DFT results

Q: What does r2SCAN meta-GGA give for In₂NSb (#115) (remark: without LO-TO splitting)?
A: The ω_max(Γ) is 391 cm⁻¹.

Task: estimate the DFT (PBE) result for C₂HfNb (#123).
Answer: lowest optical phonon frequency at Γ (imaginary shown as negative) 185.7 cm⁻¹

Task: estimate the DFT-LDA result for Cd₂IP (#160).
Answer: volume 29 A^3/atom

Q: What does DFT (PBEsol) give for Al₄CdCo (#51)?
A: The crystal density is 4.787 g/cc, the avg. NN distance rNN is 2.462 Å, the a is 7.932 Å, the lattice parameter b is 3.719 Å, the cell length c is 6.567 Å and the mean distance d_avg of the 13 nearest atoms from the Cd site is 3.079 Å.

Q: What does DFT (PBEsol) give for GaAl3S4 (I-42m) (at 7.5 GPa)?
A: The volume is 17 A^3/atom.

Task: estimate the DFT (PBEsol) result for a sheet of SSeSn (+2.4% biaxial strain in its plane) (remark: without LO-TO splitting).
Answer: ω_max(Γ) 310 cm⁻¹

Q: What does HSE06@PBE give for WSi3O8 (C2) (+1% uniaxial strain along [001])?
A: The theoretical E_gap is 2.7 eV.

Q: What does DFT (PBE) give for iron (#229)?
A: The electronic density of states near the Fermi level (within about 0.2 eV) is 0.949 states/eV per atom, the average electron speed at the Fermi level is 4.727 10⁵ m/s, the electron spin polarization in an energy window around EF is 33.22 % and the maximum site-projected spin moment is 1.996 Bohr magnetons.
Experimentally, it has an ordered moment of 2.2 μB (bcc, for Fe, 0 K, neutron diffraction).

Q: What does PBEsol+D3(BJ) give for sphalerite (zinc sulfide)?
A: The average ε∞ is 6.091, the zero-frequency electronic refractive index (directional average) is 2.468 and the double refraction (ne − no) is 0.000.
Experiment gives ZnS (F-43m) an electronic permittivity of 5.07 (zincblende) and a refractive index of 2.37 (sphalerite, at 589 nm, mineral). Experiment gives ZnS (wurtzite, P63mc) a size of the birefringence of 0.02.

Q: What does DFT (PBEsol) give for CdSeTeZn (#156) (+2.4% uniaxial strain along [11-20], other dimensions held) (remark: without LO-TO splitting)?
A: The ω_max(Γ) is 179 cm⁻¹.

Task: estimate the DFT (PBE) result for PbSeTeZn (#160).
Answer: static k value 12

Task: estimate the r2SCAN meta-GGA result for Al₂B₃N₃P₂ (#8) (at 5 GPa).
Answer: a 9.693 Å, lattice parameter b 3.042 Å, cell length c 7.486 Å, crystal density 3.205 g/cc, avg. NN distance rNN 1.702 Å and shortest Al–neighbor distance in the first coordination shell 1.862 Å

Q: What does revTPSS give for tetracobalt nitride (#215)?
A: The net magnetic moment μ is 0.9 μ_B/atom.

Task: estimate the PET-OMat-S+D3(BJ) (machine-learned potential) result for cesium hexachlorotitanate (#225) (at 3 GPa) (remark: without LO-TO splitting).
Answer: ω_max(Γ) 331 cm⁻¹

Q: What does MACE-MPA-0 (machine-learned potential) give for LaO₈Si₂Ta (#119) (remark: without LO-TO splitting)?
A: The ω_max(Γ) is 1001 cm⁻¹.

Task: estimate the Buckingham (force field) result for brookite titanium dioxide (#61).
Answer: volume 11 A^3/atom
In the lab, it shows a volume of 10.72 Å³/atom (diffraction).

Q: What does DFT (PBEsol) give for LiScZr₂ (#25) (at 6 GPa)?
A: The a is 3.047 Å, the lattice parameter b is 5.189 Å, the cell length c is 4.946 Å, the crystal density is 4.975 g/cc and the avg. NN distance rNN is 2.879 Å.

Q: What does GLLB-SC give for Hf2ZrS5Se (P3m1) (-1.5% biaxial strain in the (0001) plane)?
A: The theoretical direct gap Eg,dir is 1.800 eV.

Q: What does MACE-MPA-0 (machine-learned potential) give for GaO₃Ti (#221)?
A: The volume is 12 A^3/atom.

Task: estimate the optB88-vdW result for MoS₈W₃ (#44) (+0.8% biaxial strain in the (001) plane) (remark: doubtful).
Answer: average electron effective mass 0.58 m_0

Task: estimate the HSE06@PBE result for Cd₄SSe₂Te (#25) (-1.5% uniaxial strain along [100]).
Answer: theoretical direct gap Eg,dir 1.018 eV

Q: What does HSE03 give for magnesium germanium nitride (#156)?
A: The theoretical E_gap is 1.2 eV.
In experiments on MgGeN2 (Pna21), the band gap is 4.28 eV (film, optical transmittance).

Q: What does DFT (PBE) give for CTaW (#12) (-2.4% biaxial strain in the (001) plane)?
A: The electronic density of states near the Fermi level (within about 0.2 eV) is 0.347 states/eV per atom, the E(ε) − E(0) is 32.20 meV per atom and the average in-plane stress (tensile positive) is -16.35 GPa.

Q: What does EAM (force field) give for Pt3Ni3Al2 (Pmmm) (+2.4% biaxial strain in the (001) plane, other dimensions held)?
A: The E(ε) − E(0) is 17.08 meV per atom and the average in-plane stress (tensile positive) is 8.170 GPa.

Q: What does DFT (PBEsol) give for AlGa₅In₂N₈ (#8) (+1.5% biaxial strain in the (100) plane)?
A: The longest center-to-vertex distance in the N coordination polyhedron is 2.169 Å and the lattice strain Δd/d0 of the (100) planes is -0.838 %.

Task: estimate the r2SCAN meta-GGA result for Th2Sb2SeO (P21/m) (at 3 GPa).
Answer: electronic density of states near the Fermi level (within about 0.4 eV) 0.450 states/eV per atom

Task: estimate the GFN1-xTB (tight binding) result for As₄BGa₂In (#6) (remark: without LO-TO splitting).
Answer: ω_max(Γ) 566 cm⁻¹

Q: What does r2SCAN+rVV10 give for TaMoS2Te2 (P-6m2)?
A: The theoretical E_gap is 0.0 eV.

Q: What does DFT (PBEsol) give for a sheet of S₄Se₂W₃ (+4.5% biaxial strain in its plane)?
A: The theoretical E_gap is 0.9 eV.

Q: What does DFT (PBE) give for ZrTi2Si2Ge (Cmmm)?
A: The longest center-to-vertex distance in the Si coordination polyhedron is 3.051 Å.

Q: What does PET-OMat-S (machine-learned potential) give for AgNi3Al4 (P4/mmm)?
A: The bulk modulus K is 136 GPa.

Task: estimate the PBE+D3(BJ) result for Mo₄S₃Se₅ (#6) (-0.5% uniaxial strain along [100]).
Answer: a 5.557 Å, lattice parameter b 3.232 Å, cell length c 12.58 Å, crystal density 6.431 g/cc, avg. NN distance rNN 2.449 Å and shortest S–neighbor distance in the first coordination shell 2.392 Å